Calculated properties

HfPdCuIn in F-43m, No. 216, (110)-plane biaxial strain: +3%
functional: r2SCAN
DOS within ~0.2 eV of EF: 0.386 states/eV per atom
average vF: 5.271 10⁵ m/s
E_strain: 19.45 meV per atom
mean in-plane stress σ∥ (positive = tensile): 5.945 GPa

AgCuAl2 in R3m, No. 160
functional: OFR2
DOS within ~0.2 eV of EF: 0.362 states/eV per atom

RuOF in P3m1, No. 156
functional: LDA
DOS within ~0.2 eV of EF: 0.954 states/eV per atom
average vF: 1.287 10⁵ m/s
spin polarization around the Fermi energy: 2.59 %
largest single-site spin moment (m_max): 0.261 μ_B

Ge2Sn in P4/nmm
functional: PBEsol
DOS within ~0.2 eV of EF: 0.489 states/eV per atom
free-carrier plasma energy averaged over all directions: 8.657 eV
unscreened plasma energy in the basal plane: 8.460 eV
ħω_p,c: 9.039 eV
mean ρ0 × λ over crystal directions: 7.790 10⁻¹⁶ Ω m²
ρλ perpendicular to the c-axis: 8.090 10⁻¹⁶ Ω m²

RuCoAl2 in Fm-3m
functional: r2SCAN
DOS within ~0.2 eV of EF: 0.411 states/eV per atom
average vF: 5.895 10⁵ m/s
free-carrier plasma energy averaged over all directions: 5.943 eV
mean ρ0 × λ over crystal directions: 10.46 10⁻¹⁶ Ω m²

1T-TaS2 in P-3m1, No. 164, (0001)-plane biaxial strain: -1.2%
functional: LDA (VWN)+SOC
DOS within ~0.2 eV of EF: 0.492 states/eV per atom
average vF: 5.291 10⁵ m/s

Hf3Se2 in I4/mmm, +0.5% uniaxial strain along [110]
functional: r2SCAN
DOS within ~0.2 eV of EF: 0.293 states/eV per atom

MgSnTe2 in R-3m, No. 166, 1.5 GPa
functional: HSE12s
DOS within ~0.2 eV of EF: 0.017 states/eV per atom

Mn2IrIn in F-43m, No. 216
functional: PBEsol
remark: not the ground state
DOS within ~0.2 eV of EF: 1.001 states/eV per atom
average vF: 2.206 10⁵ m/s
spin polarization around the Fermi energy: -52.34 %
elastic stiffness coefficient c11: 126.1 GPa
elastic stiffness coefficient c12: 145.8 GPa
elastic stiffness coefficient c44: 97.75 GPa

NiSiP in F-43m, No. 216, keeping the NiAlP lattice
functional: LDA
DOS within ~0.2 eV of EF: 0.575 states/eV per atom
average vF: 5.310 10⁵ m/s
largest single-site spin moment (m_max): 0.000 μ_B

PtTe in R-3m, No. 166
functional: HSE06+D3(BJ)
DOS within ~0.2 eV of EF: 0.369 states/eV per atom
average vF: 10.14 10⁵ m/s

ScPtPd2 in P4/mmm, No. 123, 15 GPa
functional: mBEEF
DOS within ~0.2 eV of EF: 0.680 states/eV per atom
average vF: 3.912 10⁵ m/s

NiAl in Pmmn, No. 59
functional: OFR2
DOS within ~0.2 eV of EF: 0.575 states/eV per atom
average vF: 4.436 10⁵ m/s

Nb6W in C2/m, No. 12
functional: r2SCAN
DOS within ~0.2 eV of EF: 1.200 states/eV per atom

Ta2ZrMoC4 in Pmmm, No. 47
functional: BEEF-vdW
DOS within ~0.2 eV of EF: 0.368 states/eV per atom

ZrAgSn in I4mm, No. 107, keeping the ZrAgAl lattice
functional: HISS
DOS within ~0.2 eV of EF: 0.420 states/eV per atom
average vF: 5.905 10⁵ m/s

HgSbP in Cm, No. 8, ε_[010] = +0.8%, uniaxial
functional: HSE06+D3(BJ)
DOS within ~0.2 eV of EF: 0.060 states/eV per atom

Ti3Ru2Ga in P4/mmm, No. 123
functional: MS-B86bl
DOS within ~0.2 eV of EF: 0.619 states/eV per atom

Mg2AsCl in P4/mmm, No. 123
functional: PBEsol
DOS within ~0.2 eV of EF: 0.107 states/eV per atom
Voigt–Reuss–Hill shear modulus: 34.92 GPa
VRH-averaged elastic modulus E: 86.61 GPa
elastic stiffness coefficient c11: 89.53 GPa
elastic stiffness coefficient c12: 35.72 GPa
elastic stiffness coefficient c13: 26.48 GPa

Mn3Si in P63/mmc, No. 194, keeping the Mn3Ge lattice
functional: HSE06
DOS within ~0.2 eV of EF: 0.509 states/eV per atom
spin polarization around the Fermi energy: -57.19 %
largest single-site spin moment (m_max): 4.250 μ_B
measured: unstrained Mn3Si (Fm-3m): ordered moment 0.19 μB (single crystal, for Mn, single-crystal neutron diffraction)

Ge3Si2C in P3m1
functional: SG4
DOS within ~0.2 eV of EF: 0.110 states/eV per atom
Voigt–Reuss–Hill shear modulus: 55.77 GPa
VRH-averaged elastic modulus E: 139.9 GPa
elastic stiffness coefficient c11: 162.8 GPa
elastic stiffness coefficient c12: 60.02 GPa
elastic stiffness coefficient c13: 47.93 GPa

Sc2AgSn in Fm-3m, No. 225, keeping the Y2AgSn lattice
functional: LDA
DOS within ~0.2 eV of EF: 1.205 states/eV per atom
average vF: 1.806 10⁵ m/s

MgAg2PbSe4 in I-42m
functional: LAK
DOS within ~0.2 eV of EF: 0.077 states/eV per atom

K2RuBr6 in Fm-3m
functional: LDA
DOS within ~0.2 eV of EF: 0.596 states/eV per atom
spin polarization around the Fermi energy: -96.49 %
largest single-site spin moment (m_max): 1.335 μ_B

Sc2Cu2C in R-3m, No. 166, keeping the Sc2Ag2C lattice
functional: r2SCAN+D3(BJ)+SOC
DOS within ~0.2 eV of EF: 0.425 states/eV per atom

W3Ni2 in C2/m, No. 12
functional: HSE06
DOS within ~0.2 eV of EF: 0.365 states/eV per atom
Voigt–Reuss–Hill shear modulus: 116.4 GPa
VRH-averaged elastic modulus E: 307.9 GPa
Poisson's ratio (Voigt–Reuss–Hill average): 0.322
vL (polycrystal): 5.214 km s⁻¹
S-wave velocity of the polycrystalline material: 2.669 km s⁻¹

LaNiCu2 in R-3m
functional: SCAN
DOS within ~0.2 eV of EF: 0.789 states/eV per atom
average vF: 3.035 10⁵ m/s

MgCuNiAl in F-43m, No. 216, keeping the MgPtNiAl lattice
functional: LAK
DOS within ~0.2 eV of EF: 0.373 states/eV per atom
average vF: 8.413 10⁵ m/s
largest single-site spin moment (m_max): 0.000 μ_B

TiNiCuIn in F-43m, No. 216
functional: r2SCAN+SOC
DOS within ~0.2 eV of EF: 0.482 states/eV per atom

Hf2CAs in P63/mmc, No. 194
functional: BEEF-vdW
DOS within ~0.2 eV of EF: 0.540 states/eV per atom

Ca2YS3 in P-3m1, No. 164, ε_[0001] = -1.5%, uniaxial
functional: mBEEF
DOS within ~0.2 eV of EF: 0.235 states/eV per atom
E_strain: 1.251 meV per atom
uniaxial stress σ (positive in tension): -1.371 GPa

CoSi in Immm, No. 71
functional: vdW-DF3-opt1
DOS within ~0.2 eV of EF: 0.548 states/eV per atom
average vF: 2.980 10⁵ m/s